DFT results

G0W0 with spin-orbit coupling predicts that rhombohedral Cd15S16Se16Zn in R3, No. 146 has a calculated VBM–CBM gap of 2.00 eV. r2SCAN+rVV10 gives cubic GeRu9Sb8Zn6 in Fm-3m, No. 225 a volume of 17.4 Å^3/atom. Measurements on B2V (P6/mmm) find a volume of 7.93 Å³/atom (295 K, diffraction). revTPSS predicts that AlB2-type B2V has a volume of 7.7 Å^3/atom. r2SCAN+rVV10 gives Cu in an interstitial position in tetragonal Hg4Li8PbSn3Te16 in P-4, No. 81 (remark: with one Li atom pushed out of its site, may include the filling of a band) a binding energy Eb of one inserted Cu atom of -0.43 eV. r2SCAN+rVV10 predicts that TaSeS in C2 has a largest local moment of 0.33 μB, a magnetization of 0.00 T, a spin polarization ratio at the Fermi energy (absolute value) of 0.00 % and a magnetic energy difference ΔE = E_other − EFM (lowest-energy other order) of -10 meV per magnetic atom. HSE06 gives orthorhombic Cl2In2O5Sr3 in Cmc21, No. 36 a calculated min. direct gap of 3.41 eV and a calculated electronic band gap Eg with SOC included of 3.41 eV. r2SCAN gives rhombohedral Co3IrZr2 in R-3m, No. 166 a heat of formation of -0.43 eV/atom. HSE06 predicts that rhombohedral Sb2Te3 has a calculated min. direct gap of 0.48 eV. r2SCAN+rVV10 gives orthorhombic GaK3Sb2 in Ibam, No. 72 a shear modulus μ of 9 GPa and an elastic modulus of 23 GPa. G0W0@r2SCAN predicts that MgBe2Te3 in Cmc21 (start: r²SCAN, carriers: holes) has a minimum directional hole effective mass (G₀W₀) of 0.44 m_0, a G0W0 hole effective mass along the heaviest direction of 0.88 m_0, an assured hole density-of-states effective mass (G0W0) of 0.56 m_0, a G₀W₀ valence-band complexity factor of 0.9 and an assured p-type complexity factor calculated with G0W0 of 0.9. r2SCAN predicts that rhombohedral AlNi6Ta4Zr2 in R-3m, No. 166 has an rms Fermi velocity of 2.34 10⁵ m/s, an unscreened plasma frequency along a of 3.01 eV, a plasma frequency along the b axis of 3.01 eV and a Drude plasma frequency for E ∥ c of 2.36 eV. r2SCAN predicts that orthorhombic Ga2GeMgN4 in Pmn21, No. 31 has a volume of 11.5 Å^3/atom. HSE06 gives tetragonal Ba7O16Pb in I4/mmm, No. 139 a density of 6.02 g/cm3. r2SCAN+rVV10 predicts that a neutral Te vacancy defect in tetragonal Ba2BiNaTe in P4/nmm, No. 129 (under tellurium-rich conditions) has a formation enthalpy of 4.63 eV. Measurements on Bi4Si3O12 (I-43d) find an optical gap of 4.35 eV (single crystal, transmission cut-off wavelength). HSE06 gives Bi4Si3O12 in I-43d a calculated VBM–CBM gap of 5.38 eV. r2SCAN gives the orthorhombic BMn2(101) surface a work function φ of 4.64 eV. r2SCAN gives BiPd2Te2 in P63/mmc a shear modulus μ of 16 GPa and an elastic modulus of 43 GPa. r2SCAN with independent particles and r2SCANh's gap, where absorption reaches 1 per μm gives triclinic ClN47W24 in P1, No. 1 (gap: own, wavelength: 1000, thickness: 500) (remark: by direct transitions alone, 0.39 eV above the indirect gap) a photon energy at which the absorption coefficient reaches 1 μm⁻¹ of 1.41 eV. r2SCAN+rVV10 gives hexagonal ordered SrGa0.5Al0.5 in P63/mmc, No. 194 a density of 3.22 g/cm3 and an atomization energy per atom of 3.04 eV/atom. In experiments on O6Ta2Zn (Pbcn), the band gap is 4.36 eV. DD-r2SCANH with spin-orbit coupling predicts that tri-alpha-PbO2-type O6Ta2Zn has a calculated VBM–CBM gap of 6.20 eV. the study of doping limits (r2SCAN, against HSE06's band edges) predicts that PtAsP in P213 has a p-type Fermi-level pinning energy above the valence-band maximum of -1.17 eV and an EC − EF at the n-type doping limit of -0.84 eV. r2SCAN gives tetragonal SnW3 in P4/nmm, No. 129 a density of 15.12 g/cm3, an atomization energy per atom of 6.54 eV/atom and an electronic density of states at the Fermi level N(EF) of 0.72 per eV per atom. r2SCAN gives the tetragonal Al4As6MgSi(102) surface in P-421m, No. 113 a surface energy γ of 1.04 J m⁻². Experiment gives Be3N2 (cubic, Ia-3) a formation enthalpy of -589 kJ/mol. r2SCAN gives cubic Be3N2 in Pn-3m, No. 224 a heat of formation of -0.92 eV/atom. r2SCAN+rVV10 gives the monoclinic N8P4PbSn(100) surface in Cm, No. 8 (remark: may be polar) a surface energy γ of 1.50 J m⁻². r2SCAN predicts that the triclinic Al4O11Y4(112) surface in P1, No. 1 (remark: may be polar) has a surface energy γ of 1.57 J m⁻². r2SCAN+rVV10 gives the (02-21) surface of AgTaO3 in R-3c a surface energy γ of 1.30 J m⁻². r2SCAN+rVV10 gives orthorhombic Mo2Te6W in Cmcm, No. 63 a calculated VBM–CBM gap of 0.92 eV. PBEsol predicts that BaAgAl4Si2 in R-3m has a B0 of 68 GPa. HSE06 gives orthorhombic Hf2O10Sn3 in Pmn21, No. 31 a total magnetic moment per atom of 0.00 Bohr magnetons per atom. r2SCAN+U predicts that orthorhombic Cu2O5Sc2 in Pna21, No. 33 has a total magnetic moment per atom of 0.00 Bohr magnetons per atom. vdW-DF3-opt2 gives trigonal Al2S3 in P321, No. 150 a total magnetic moment per atom of 0.00 Bohr magnetons per atom.